First-principles data

Zn3Cd4BeO8 [Pm] was studied in r2SCAN+D4, where its hole mass (harmonic mean over directions) equals 0.509 m_e.
alpha-aluminum(III) oxide [R-3c] (-3.6% equibiaxial strain in (0001), other strain components zero) was studied in GLLB-SC, where its hole mass (harmonic mean over directions) equals 1.272 m_e.
SnSi3O8 [Immm] was studied in DFT-PBE, where its lattice constant a equals 5.681 Å, its lattice constant b equals 6.117 Å, its lattice constant c equals 6.330 Å, its density equals 4.996 g/cm³ and its mean distance to the nearest neighbour equals 1.812 Å.
Within DFT-PBEsol, FeMoPBi [P3m1] (+1.12% shear strain between [0001] and [1-100]) is found to have a magnetic moment of 0.34 μB per atom.
Within LDA (VWN), ScLuYLaO6 [R3] is found to have a hole mass (harmonic mean over directions) of 1.309 m_e.
SnGeSeTe [R3m] was studied in rVV10, where its electron effective mass equals 0.26 electron masses.
Within DFT-PBEsol, MnCoCSe [Pmn2_1] is found to have a formation energy of 0.07 eV per atom.
CrNb2WN4 [P-3m1] was studied in DFT-PBE (remark: not the ground state), where its magnetic moment equals 0.14 μB per atom.
Measurements on ZnSe (F-43m) find a Poisson's ratio of 0.28 (zinc blende), a longitudinal speed of sound of 4.27 km/s (298 K), a transverse speed of sound of 2.46 km/s and a Debye temperature of 273 K (from elastic constants, from measured elastic constants). Within DFT (LDA), zincblende zinc monoselenide [F-43m] is found to have a Poisson's ratio (Hill average) of 0.309, a longitudinal speed of sound in a polycrystal of 4.539 km/s, a transverse speed of sound in a polycrystal of 2.386 km/s and an elastic Debye temperature of 284.2 K.
C15 NbCr2 [Fd-3m] (+1% biaxial strain in the (001) plane) was studied in DFT-PBE, where its density of states within about 0.2 eV of the Fermi level equals 1.112 states/eV per atom, its energy relative to the unstrained cell equals 1.713 meV/atom and its mean in-plane stress, positive in tension equals 2.293 GPa.
Within r2SCAN+D3(BJ)-ATM, tricesium bismuthide (Cs3Bi) [Fm-3m] (at 2 GPa) is found to have a theoretical smallest direct gap of 1.437 eV.
Hf2Zr2NbN5 [I4/mmm] was studied in DFT-PBEsol, where its density of states within about 0.2 eV of the Fermi level equals 0.307 states/eV per atom.
Within DFT-PBE, WNi2CoO6 [R3] is found to have a largest spin moment on one atom of 2.397 μB.
Within SevenNet-l3i5 (machine-learned potential), TiZrSr2O6 [P4/mmm] is found to have a volume of 13.5 Å³ per atom.
TaNbC2 [P4/mmm] was studied in DFT-r2SCAN, where its volume equals 11.2 Å³ per atom.
Within DFT-PBE, GaSi2VO8 [I-4m2] is found to have a hole mass (harmonic mean over directions) of 1.834 m_e.
In7Ni4Sb [R3m] ((0001) biaxial strain, ε = +2.4%) was studied in DFT (LDA), where its volume equals 19.2 Å³ per atom.
Hf3S4Se2 [P-3m1] ((0001) biaxial strain, ε = +0.5%) was studied in HSE06@PBE, where its theoretical band gap equals 1.39 eV.
Hf2CaSrO6 [I-42m] ((001) biaxial strain, ε = -1.2%) was studied in DFT-PBEsol, where its hole mass (harmonic mean over directions) equals 0.863 m_e.
Within PBE+U, CoAg2P2O7 [C2/c] is found to have a magnetic moment of 0.00 μB per atom.
Within PBE+D3(BJ), AlIn2As3 [I-4m2] is found to have a bulk modulus of 59 GPa.
Bi2PS3 [P-3m1] (at 1 GPa) was studied in DFT (LDA), where its lattice constant a equals 4.182 Å, its lattice constant c equals 8.285 Å, its density equals 7.214 g/cm³, its mean distance to the nearest neighbour equals 2.748 Å and its mean distance from the P site to its 6 nearest neighbours equals 2.674 Å.
InGaSe2 [I222] was studied in DFT-r2SCAN, where its lattice constant a equals 6.558 Å, its lattice constant b equals 7.941 Å, its lattice constant c equals 8.022 Å, its density equals 5.445 g/cm³, its mean distance to the nearest neighbour equals 2.670 Å and its shortest distance from Ga to its first shell of neighbours equals 2.438 Å.
Within PBE+D4, BiIn2CaP [P6_3mc] is found to have a formation energy of -0.38 eV per atom.
Within DFT-r2SCAN, NbTaZr2N4 [P-6m2] (+1.5% equibiaxial strain in (11-20), other strain components zero) is found to have a density of states within about 0.2 eV of the Fermi level of 0.389 states/eV per atom.
Within RPBE, C15 Co2Zr [Fd-3m] (with the lattice vectors of ZrCr2) is found to have a density of states within about 0.2 eV of the Fermi level of 1.334 states/eV per atom, a spin polarisation near the Fermi level of -46.68 % and a largest spin moment on one atom of 1.006 μB.
Within DFT-PBE, SnGeS2 [R-3m] is found to have a formation energy of -0.30 eV per atom.
barium aluminum niobate (Ba2AlNbO6) [P4/mmm] (with the lattice vectors of Ba2FeNbO6) was studied in DFT-PBEsol, where its theoretical smallest direct gap equals 0.953 eV.
Within PBE+U, Co2CaNa2F8 [R-3m] is found to have a volume of 15.2 Å³ per atom.
Experimentally, unstrained CuBS2 (I-42d) has a = 5.044, c = 8.947 Å (powder X-ray diffraction). CuBS2 [I-42d] ((001) biaxial strain, ε = -0.5%) was studied in DFT-PBEsol, where its lattice constant a equals 4.913 Å, its lattice constant c equals 9.063 Å, its density equals 4.204 g/cm³, its mean distance to the nearest neighbour equals 2.010 Å, its shortest distance from S to its first shell of neighbours equals 1.936 Å and its longest distance from S to its first shell of neighbours equals 1.936 Å.
Within SevenNet-0 (machine-learned potential), Zr3Si3N8 [R-3m] is found to have a shear modulus (Hill average) of 72.51 GPa, a Young's modulus (Hill average) of 197.5 GPa, an elastic constant C11 of 318.6 GPa, an elastic constant C12 of 180.9 GPa, an elastic constant C13 of 181.9 GPa and an elastic constant C33 of 435.7 GPa.
When Se (P3121) is measured, the highest zone-centre phonon is 237 cm⁻¹ (trigonal, A1 Raman). Within r2SCAN+rVV10, elemental selenium (Se) [P3_121] (remark: without LO-TO splitting) is found to have a highest zone-center phonon of 230 cm⁻¹.